First-principles data

According to PBE0, zinc-blende GaSb (F-43m) (+1% uniaxial strain along [111]) has a calculated band gap E_g of 0.9 eV. In the lab, unstrained GaSb (sphalerite, F-43m) shows a band gap of 0.7 eV.

According to PW91, Ga4PAs3 (I-42m, tetragonal) has a calculated band gap E_g of 0.4 eV. Experiment gives Ga4PAs3 (alloy, F-43m) a band gap of 1.72 eV (film, photoluminescence).